According to PET-MAD-S 1.6+D3(BJ) (machine-learned potential), rhombohedral YSbI6 in R3 has a Hill-averaged shear modulus G_H of 6.38 GPa, a Hill-averaged Young's modulus of 15.93 GPa, a c11 of 25.34 GPa, a c12 of 7.35 GPa, a c13 of 4.61 GPa and a c33 of 15.11 GPa. According to SevenNet-l3i5 (machine-learned potential), monoclinic Sn2GeSiO8 in Pm has a Hill-averaged shear modulus G_H of 108.8 GPa, a Hill-averaged Young's modulus of 276.8 GPa, a Poisson's ratio from the Hill-averaged bulk and shear moduli of 0.272, a longitudinal acoustic velocity (polycrystalline average) of 7.576 km/s, an aggregate shear-wave velocity V_S of 4.238 km/s and a Debye temperature Θ_D from the average sound velocity of 638.4 K. According to PBE, tetragonal In2PSb in P-4m2 has a Hill-averaged shear modulus G_H of 23.62 GPa, a Hill-averaged Young's modulus of 60.45 GPa, a c11 of 82.41 GPa, a c12 of 19.98 GPa, a c13 of 34.80 GPa and a c33 of 68.01 GPa. According to PET-OMat-S (machine-learned potential), VIrSi in F-43m has a Hill-averaged shear modulus G_H of 72.96 GPa, a Hill-averaged Young's modulus of 192.4 GPa, a c11 of 244.2 GPa, a c12 of 142.6 GPa, a c44 of 92.96 GPa and a Poisson's ratio from the Hill-averaged bulk and shear moduli of 0.318. At the PET-OMat-S (machine-learned potential) level, trigonal InZr2Te3 in P-3m1 shows a Hill-averaged shear modulus G_H of 15.09 GPa, a Hill-averaged Young's modulus of 40.28 GPa, a c11 of 63.46 GPa, a c12 of 24.61 GPa, a c13 of 34.70 GPa and a c33 of 50.65 GPa. According to WC, trigonal ZnHgSeTe in P3m1 (remark: doubtful) has a Hill-averaged shear modulus G_H of 13.29 GPa, a Hill-averaged Young's modulus of 36.72 GPa, a c11 of 70.16 GPa, a c12 of 46.08 GPa, a c13 of 36.66 GPa and a c33 of 86.00 GPa. At the MACE-MPA-0 (machine-learned potential) level, Cd4HgTe5 in I-4 shows a Hill-averaged shear modulus G_H of 12.32 GPa, a Hill-averaged Young's modulus of 32.95 GPa, a c11 of 46.94 GPa, a c12 of 25.01 GPa, a c13 of 29.10 GPa and a c33 of 43.02 GPa. According to SevenNet-l3i5 (machine-learned potential), orthorhombic Hf2MgO5 in Cmcm has a Hill-averaged shear modulus G_H of 63.49 GPa, a Hill-averaged Young's modulus of 166.8 GPa, a Poisson's ratio from the Hill-averaged bulk and shear moduli of 0.314, a longitudinal acoustic velocity (polycrystalline average) of 5.735 km/s, an aggregate shear-wave velocity V_S of 2.989 km/s and a Debye temperature Θ_D from the average sound velocity of 418.4 K. At the PET-MAD-S 1.6 (machine-learned potential) level, orthorhombic Y2InSc2N5 in Immm shows a Hill-averaged shear modulus G_H of 122.4 GPa, a Hill-averaged Young's modulus of 296.2 GPa, a Poisson's ratio from the Hill-averaged bulk and shear moduli of 0.210, a longitudinal acoustic velocity (polycrystalline average) of 7.587 km/s, an aggregate shear-wave velocity V_S of 4.596 km/s and a Debye temperature Θ_D from the average sound velocity of 643.6 K. According to MACE-MPA-0+D3(BJ) (machine-learned potential), monoclinic ZrHgY2O6 in P21/c has a Hill-averaged shear modulus G_H of 41.71 GPa and a Hill-averaged Young's modulus of 104.9 GPa. According to PET-OMat-S (machine-learned potential), orthorhombic Cu3Cl2Br in Immm has a Hill-averaged shear modulus G_H of 10.35 GPa, a Hill-averaged Young's modulus of 29.34 GPa, a Poisson's ratio from the Hill-averaged bulk and shear moduli of 0.417, a longitudinal acoustic velocity (polycrystalline average) of 3.686 km/s, an aggregate shear-wave velocity V_S of 1.388 km/s and a Debye temperature Θ_D from the average sound velocity of 180.3 K. According to PET-OMat-S (machine-learned potential), B2 LaCd has a Hill-averaged shear modulus G_H of 9.96 GPa, a Hill-averaged Young's modulus of 27.69 GPa, a c11 of 42.96 GPa, a c12 of 41.25 GPa, a c44 of 29.25 GPa and a Poisson's ratio from the Hill-averaged bulk and shear moduli of 0.390. According to PBE, cubic beryllium telluride in F-43m (remark: doubtful) has a Hill-averaged shear modulus G_H of 38.27 GPa and a Hill-averaged Young's modulus of 105.1 GPa. According to MACE-MPA-0 (machine-learned potential), monoclinic Ni3PdGe4 in Pm has a Hill-averaged shear modulus G_H of 48.27 GPa and a Hill-averaged Young's modulus of 127.7 GPa. According to CHGNet 0.3.0 (machine-learned potential), monoclinic WZrO4 in P2/c has a Hill-averaged shear modulus G_H of 24.40 GPa, a Hill-averaged Young's modulus of 69.02 GPa, a Poisson's ratio from the Hill-averaged bulk and shear moduli of 0.414, a longitudinal acoustic velocity (polycrystalline average) of 5.069 km/s, an aggregate shear-wave velocity V_S of 1.937 km/s and a Debye temperature Θ_D from the average sound velocity of 268.7 K. According to SevenNet-l3i5 (machine-learned potential), tetragonal Al2GaNi9 in P4/mmm has a Hill-averaged shear modulus G_H of 71.85 GPa, a Hill-averaged Young's modulus of 191.6 GPa, a c11 of 246.6 GPa, a c12 of 165.4 GPa, a c13 of 164.5 GPa and a c33 of 245.4 GPa. According to rigid-ion Morse (force field), trigonal ZnMgO2 in P3m1 has a Hill-averaged shear modulus G_H of 34.35 GPa, a Hill-averaged Young's modulus of 94.91 GPa and a ΔE relative to Pmc21 of 1.28 meV per atom. At the GFN1-xTB (tight binding) level, copper shows a Hill-averaged shear modulus G_H of 17.89 GPa, a Hill-averaged Young's modulus of 49.58 GPa, a c11 of 86.84 GPa, a c12 of 64.76 GPa, a c44 of 24.73 GPa and a Poisson's ratio from the Hill-averaged bulk and shear moduli of 0.385. Experimentally, it has a shear modulus of 48.3 GPa (293 K, isotropic aggregate), a Young's modulus of 130 GPa (fcc), a C11 of 168.4 GPa (single crystal, 300 K, adiabatic), a C12 of 122 GPa (cubic, 298 K), a C44 of 75.4 GPa (single crystal, 298 K, adiabatic) and a Poisson's ratio of 0.35 (fcc). At the PET-OMAD-S (machine-learned potential) level, TiTa5C6 in P-3m1 shows a Hill-averaged shear modulus G_H of 159.7 GPa, a Hill-averaged Young's modulus of 405.3 GPa, a c11 of 494.3 GPa, a c12 of 168.2 GPa, a c13 of 216.1 GPa and a c33 of 446.0 GPa. In experiments on TiTa5C6 (alloy, Fm-3m), the Young's modulus is 544 GPa. At the LDA level, vacancy-ordered double perovskite cesium hexaiodostannate(IV) (remark: doubtful) shows a Hill-averaged shear modulus G_H of 5.19 GPa, a Hill-averaged Young's modulus of 14.13 GPa, a c11 of 18.98 GPa, a c12 of 16.02 GPa, a c44 of 11.17 GPa and a Poisson's ratio from the Hill-averaged bulk and shear moduli of 0.361. At the PET-OMat-S (machine-learned potential) level, cubic copper(II) ferrite in Fd-3m shows a Hill-averaged shear modulus G_H of 57.11 GPa, a Hill-averaged Young's modulus of 153.2 GPa, a c11 of 211.7 GPa, a c12 of 134.8 GPa, a c44 of 74.45 GPa and a Poisson's ratio from the Hill-averaged bulk and shear moduli of 0.341. In the lab, CuFe2O4 (phase not stated) shows a Young's modulus of 150 GPa (298 K, approximate). According to PET-MAD-S 1.6 (machine-learned potential), trigonal GaAlZr10Sb6 in P-31m has a Hill-averaged shear modulus G_H of 58.63 GPa, a Hill-averaged Young's modulus of 147.5 GPa, a c11 of 187.3 GPa, a c12 of 63.21 GPa, a c13 of 55.83 GPa and a c33 of 189.8 GPa. At the PET-OMat-S (machine-learned potential) level, In2Al2GaN5 in C2 shows a Hill-averaged shear modulus G_H of 86.93 GPa and a Hill-averaged Young's modulus of 219.4 GPa. According to PET-OMat-S (machine-learned potential), PtCoNi2 in R3m has a Hill-averaged shear modulus G_H of 97.17 GPa, a Hill-averaged Young's modulus of 251.8 GPa, a c11 of 371.7 GPa, a c12 of 147.1 GPa, a c13 of 114.2 GPa and a c33 of 358.9 GPa. At the PET-OMat-S (machine-learned potential) level, trigonal NbSiC2 in P3m1 shows a Hill-averaged shear modulus G_H of 60.26 GPa, a Hill-averaged Young's modulus of 163.2 GPa, a c11 of 317.6 GPa, a c12 of 100.4 GPa, a c13 of 117.2 GPa and a c33 of 382.8 GPa. According to PET-OMat-S (machine-learned potential), ZrSi5N8 in I-4 (remark: doubtful: the cell is unstable against strain in DFT) has a Hill-averaged shear modulus G_H of 67.70 GPa, a Hill-averaged Young's modulus of 184.0 GPa, a c11 of 269.3 GPa, a c12 of 240.6 GPa, a c13 of 170.7 GPa and a c33 of 270.0 GPa. According to PET-OMat-S (machine-learned potential), orthorhombic NbTa3C4 in Cmmm has a Hill-averaged shear modulus G_H of 174.2 GPa, a Hill-averaged Young's modulus of 440.2 GPa, a Poisson's ratio from the Hill-averaged bulk and shear moduli of 0.263, a longitudinal acoustic velocity (polycrystalline average) of 6.563 km/s, an aggregate shear-wave velocity V_S of 3.721 km/s and a Debye temperature Θ_D from the average sound velocity of 549.3 K. According to PET-OMAD-S (machine-learned potential), orthorhombic AlTa2Ge in Immm has a Hill-averaged shear modulus G_H of 62.28 GPa, a Hill-averaged Young's modulus of 164.9 GPa, a Poisson's ratio from the Hill-averaged bulk and shear moduli of 0.324, a longitudinal acoustic velocity (polycrystalline average) of 4.527 km/s, an aggregate shear-wave velocity V_S of 2.310 km/s and a Debye temperature Θ_D from the average sound velocity of 303.2 K. According to r2SCAN, tetragonal Zr2CaBaO6 in P4/mmm has a Hill-averaged shear modulus G_H of 86.19 GPa, a Hill-averaged Young's modulus of 220.3 GPa, a c11 of 332.3 GPa, a c12 of 85.96 GPa and a c13 of 78.81 GPa. At the SevenNet-0 (machine-learned potential) level, trigonal GeSi2C2Sn in P3m1 shows a Hill-averaged shear modulus G_H of 45.56 GPa, a Hill-averaged Young's modulus of 119.5 GPa, a c11 of 179.3 GPa, a c12 of 90.68 GPa, a c13 of 56.23 GPa and a c33 of 187.9 GPa. According to PET-OMat-S (machine-learned potential), orthorhombic In2Sc3N5 in Immm has a Hill-averaged shear modulus G_H of 114.4 GPa and a Hill-averaged Young's modulus of 282.9 GPa. According to SevenNet-0 (machine-learned potential), trigonal AlGaCu2O4 in P-3m1 has a Hill-averaged shear modulus G_H of 56.79 GPa, a Hill-averaged Young's modulus of 152.8 GPa, a c11 of 237.3 GPa, a c12 of 86.62 GPa, a c13 of 103.2 GPa and a c33 of 507.8 GPa.